{"formula": "CaAu4Cd2", "sg": "I4/mmm, tetragonal", "xc": "r2SCAN meta-GGA", "volume [Å³/atom]": 20.3}
{"formula": "SiNCl", "sg": "Pca21", "xc": "r2SCAN meta-GGA", "volume [Å³/atom]": 18.1}
{"formula": "TiAlGe", "sg": "Cmcm, orthorhombic", "xc": "r2SCAN meta-GGA", "volume [Å³/atom]": 15.7}
{"formula": "Y5AlTe4", "sg": "I4/m, tetragonal", "xc": "r2SCAN meta-GGA", "volume [Å³/atom]": 29.2}
{"formula": "tetragonal zircon BVO", "sg": "I41/amd, tetragonal", "xc": "r2SCAN meta-GGA", "volume [Å³/atom]": 14.3, "lab value": "volume = 14.63 Å³/atom (diffraction)"}
{"formula": "Fe7Ti3O15", "sg": "Cc, monoclinic", "xc": "r2SCAN+U", "volume [Å³/atom]": 10.4}
{"formula": "Ni2V8O15", "sg": "C2/c", "xc": "r2SCAN+U", "volume [Å³/atom]": 9.9}
{"formula": "BiScS2", "sg": "C2/c", "xc": "r2SCAN+rVV10", "volume [Å³/atom]": 24.4}
{"formula": "MgRhP", "sg": "Pnma, orthorhombic", "xc": "r2SCAN+rVV10", "volume [Å³/atom]": 14.6}
{"formula": "K2TiO3 (potassium metatitanate)", "sg": "Cmcm, orthorhombic", "xc": "HSE06 hybrid DFT", "volume [Å³/atom]": 16.0}
{"formula": "InSbSe", "sg": "Pnma, orthorhombic", "xc": "rev-vdW-DF2", "volume [Å³/atom]": 30.3}
{"formula": "Ni(BF4)F", "sg": "C2/c, monoclinic", "xc": "r2SCAN+U", "volume [Å³/atom]": 11.6}
{"formula": "ScInTe3", "sg": "Cmc21, orthorhombic", "xc": "HSEsol", "volume [Å³/atom]": 32.6}
{"formula": "InZr2S4", "sg": "P2/m, monoclinic", "xc": "r2SCAN meta-GGA", "volume [Å³/atom]": 25.8}
{"formula": "α-germanium monoselenide", "sg": "Pnma, orthorhombic", "xc": "HSE06+D3", "volume [Å³/atom]": 23.2, "lab value": "volume = 22.57 Å³/atom (diffraction)"}
{"formula": "Tm2GeTe", "sg": "R-3m", "xc": "r2SCAN+rVV10", "volume [Å³/atom]": 26.0}
{"formula": "Ti2GeO6", "sg": "P-31m, trigonal", "xc": "B3LYP", "volume [Å³/atom]": 9.9}
{"formula": "BiGeTe3", "sg": "R3m", "xc": "r2SCAN+rVV10", "volume [Å³/atom]": 30.8}
{"formula": "AgMg2GaTe4", "sg": "I-42m, tetragonal", "xc": "r2SCAN+rVV10", "volume [Å³/atom]": 31.8}
{"formula": "HgSbAs", "sg": "P3m1, trigonal", "xc": "optB86b-vdW", "volume [Å³/atom]": 26.5}
{"formula": "Ag5Au4Zn2", "sg": "P2/m", "xc": "r2SCAN meta-GGA", "volume [Å³/atom]": 17.1}
{"formula": "Fe5Ag4", "sg": "I4/mmm, tetragonal", "xc": "r2SCAN meta-GGA", "volume [Å³/atom]": 14.7}
{"formula": "monoclinic yttria", "xc": "r2SCAN meta-GGA", "volume [Å³/atom]": 13.8, "lab value": "Y2O3 (Ia-3): volume = 14.81 Å³/atom (diffraction)"}
{"formula": "ZrCu3Si2", "sg": "C2/m, monoclinic", "xc": "r2SCAN+rVV10", "volume [Å³/atom]": 13.9}